Computed values

According to r2SCAN+U, Li3CoF5 in P3 has a calculated bandgap energy of 3.8 eV.
At the r²SCAN level, defect chalcopyrite cadmium gallium selenide shows an electronic dielectric constant of 6.64. Experiment gives it an electronic permittivity of 6.2 (along c).
At the HSE level, K2Cd3Br8 in R-3m shows a calculated bandgap energy of 4.2 eV.
At the r²SCAN level, ScAl2B6 in P6/mmm shows a density ρ of 3.38 g/cm³, a decomposition energy (negative if stable) of 38 meV per atom, an atomisation energy per atom of 5.71 eV atom⁻¹ and a total DOS at the Fermi energy of 0.18 per eV per atom.
At the HSE level, NaTaB2O6 in Cm shows a magnetization M of 0.0 Bohr magnetons per atom.
At the r²SCAN level, Li2BiSbO6 in R3 shows a density ρ of 6.16 g/cm³, a decomposition energy (negative if stable) of 48 meV per atom and an atomisation energy per atom of 4.06 eV atom⁻¹.
According to RPBE, Li3Cu2SbO6 in C2/c (compare: mixture) has a V_0 (RPBE) of 10.64 Å³/atom, a RPBE enthalpy of formation ΔH_f at 0 K of -1.244 eV atom⁻¹ and a maximum atomic moment m_max at the RPBE level of 0.40 Bohr magnetons.
At the r²SCAN level, SrPt2Al2 in P4/nmm shows a density ρ of 8.94 g/cm³, a decomposition energy (negative if stable) of 11 meV per atom, an atomisation energy per atom of 5.13 eV atom⁻¹ and a total DOS at the Fermi energy of 0.47 per eV per atom.
According to a learned potential, quasi-harmonic to first order, on a structure that the potential relaxed and DFT didn't, Cu3ZnP2 in Pn-3m has a thermal expansion coefficient along the c axis at 300 K from a machine-learned potential of 15.4 10⁻⁶/K.
At the PBEsol with the coupling to phonons level, Ta2Nb in P-3m1 shows a Sommerfeld constant γ of 16.54 mJ/(mol K²).
At the r²SCAN level, huntite-type YAB (temperature: 300) shows a Γ_4ph/Γ_total of heat-carrying phonons at 300 K (r2SCAN, BTE) of 8 % and a phonon MFP at 50% of cumulative κ_L at 300 K from the Boltzmann transport equation with r2SCAN of 18.6 nm.
At the GGA-PBEsol level, LiRaCl3 in R-3c shows a static dielectric constant of 15.
According to DD-r2SCANH with spin-orbit coupling, YSeBr in Pmmn has a calculated bandgap energy of 3.9 eV.
According to r²SCAN, Zr(SCN)2S in P-1 has an average volume per atom of 23 Å³/atom.
At the r²SCAN level, ScAu2In in Fm-3m shows a calculated bandgap energy of 0.0 eV.
According to GGA-PBE, SrSn2As2 in R-3m has an average volume per atom of 29 Å³/atom. Measurements on it find a volume of 27.27 Å³/atom (diffraction).